{"formula": "ordered K0.25Na0.75I", "sg": "Pm-3m", "xc": "DFT-PBE", "V/N [Å3/atom]": 38}
{"formula": "face-centered cubic Au", "xc": "DFT-PBEsol", "V/N [Å3/atom]": 17, "measured": "volume 16.96 Å³/atom (diffraction)"}
{"formula": "cubic CaKF3", "xc": "DFT-PBEsol", "V/N [Å3/atom]": 17}
{"formula": "In2AlP2Sb", "sg": "I-4m2", "xc": "DFT-PBEsol", "V/N [Å3/atom]": 26}
{"formula": "SnPdAuIn", "sg": "P3m1", "xc": "DFT-PBEsol", "V/N [Å3/atom]": 21}
{"formula": "ZB GaAs", "case": "external pressure of 4 GPa", "xc": "DFT-PBE", "V/N [Å3/atom]": 23, "measured": "GaAs (F-43m) at ambient pressure: volume 22.59 Å³/atom (diffraction)"}
{"formula": "BaGe2", "sg": "P-3m1", "xc": "PET-OMAD-S (machine-learned potential)", "V/N [Å3/atom]": 27, "measured": "BaGe2 (I41/amd): volume 27.76 Å³/atom (diffraction)"}
{"formula": "Mg3S2", "sg": "R32", "xc": "DFT-PBEsol", "V/N [Å3/atom]": 21}
{"formula": "bcc Zr", "xc": "DFT-PBE", "V/N [Å3/atom]": 23, "measured": "volume 23.72 Å³/atom (diffraction)"}
{"formula": "GaAl2N3", "sg": "I4/mmm", "case": "-1.5% biaxial strain in the (100) plane", "xc": "DFT-PBEsol", "V/N [Å3/atom]": 8}
{"formula": "ZnAl2O4 spinel", "sg": "Fd-3m", "xc": "DFT (LDA)", "V/N [Å3/atom]": 9, "measured": "volume 9.44 Å³/atom (diffraction)"}
{"formula": "W7Ti", "sg": "Im-3m", "xc": "EAM (force field)", "V/N [Å3/atom]": 16}
{"formula": "ordered Ga0.5Al0.5P", "sg": "P-4m2", "xc": "PBE+D3(BJ)", "V/N [Å3/atom]": 20}
{"formula": "3C-SiC", "xc": "PET-OMAD-S (machine-learned potential)", "V/N [Å3/atom]": 10, "measured": "volume 10.35 Å³/atom (diffraction)"}
{"formula": "c-BP", "case": "ε_[111] = +1.5%, uniaxial", "xc": "GFN1-xTB (tight binding)", "V/N [Å3/atom]": 12, "measured": "unstrained BP (F-43m): volume 11.77 Å³/atom (diffraction)"}
{"formula": "CrB-type NiB", "case": "-2.4% (100) biaxial strain", "xc": "DFT-PBEsol", "V/N [Å3/atom]": 8, "measured": "unstrained NiB (Cmcm): volume 8.02 Å³/atom (diffraction)"}
{"formula": "TaCuNiAl", "sg": "P4mm", "xc": "DFT-r2SCAN", "V/N [Å3/atom]": 13}
{"formula": "Nb", "sg": "Im-3m", "case": "at 8 GPa", "xc": "DFT-PBEsol", "V/N [Å3/atom]": 17, "measured": "Nb (Im-3m) at ambient pressure: volume 17.98 Å³/atom (diffraction)"}
{"formula": "CuAu-ordered In0.5Ga0.5P", "xc": "MACE-MPA-0 (machine-learned potential)", "V/N [Å3/atom]": 24}
{"formula": "AuLi3", "sg": "Fm-3m", "case": "ε_[001] = -3%, uniaxial", "xc": "DFT (LDA)", "V/N [Å3/atom]": 14, "measured": "unstrained AuLi3 (Fm-3m): volume 15.64 Å³/atom (diffraction)"}
{"formula": "Na2Rb", "sg": "P-3m1", "xc": "MACE-MPA-0 (machine-learned potential)", "V/N [Å3/atom]": 53}
{"formula": "hcp Hf", "xc": "DFT (LDA)", "V/N [Å3/atom]": 21, "measured": "volume 22.35 Å³/atom (diffraction)"}
{"formula": "fcc Cu", "case": "external pressure of 6 GPa", "xc": "DFT-PBEsol", "V/N [Å3/atom]": 11, "measured": "Cu (Fm-3m) at ambient pressure: volume 11.60 Å³/atom (diffraction)"}
{"formula": "Al3Rh", "sg": "Pm-3m", "xc": "DFT-r2SCAN", "V/N [Å3/atom]": 14}
{"formula": "rock-salt TiN", "sg": "Fm-3m", "case": "-0.5% biaxial strain in the (110) plane", "xc": "GFN1-xTB (tight binding)", "V/N [Å3/atom]": 9, "measured": "unstrained TiN (Fm-3m): volume 9.51 Å³/atom (diffraction)"}
{"formula": "sphalerite-type CdTe", "case": "external pressure of 1 GPa", "xc": "DFT-r2SCAN", "V/N [Å3/atom]": 34, "measured": "CdTe (F-43m) at ambient pressure: volume 34.01 Å³/atom (diffraction)"}
{"formula": "Sn", "sg": "P63/mmc", "xc": "GFN1-xTB (tight binding)", "V/N [Å3/atom]": 34, "measured": "Sn (I41/amd): volume 27.06 Å³/atom (298 K, diffraction)"}
{"formula": "ScBaGeH", "sg": "P-6m2", "xc": "DFT (LDA)", "V/N [Å3/atom]": 21}
{"formula": "ZnO", "sg": "F-43m", "xc": "rigid-ion Morse (force field)", "V/N [Å3/atom]": 12, "measured": "ZnO (P63mc): volume 11.80 Å³/atom (diffraction)"}
{"formula": "ordered SnTe0.25Se0.75", "sg": "Pm-3m", "xc": "PET-OMAD-S (machine-learned potential)", "V/N [Å3/atom]": 28}
{"formula": "half-Heusler NiTiSb", "xc": "PET-OMAD-S (machine-learned potential)", "V/N [Å3/atom]": 17, "measured": "volume 16.92 Å³/atom (diffraction)"}
{"formula": "GaAgRuTi", "sg": "I-4m2", "xc": "RPBE", "V/N [Å3/atom]": 16}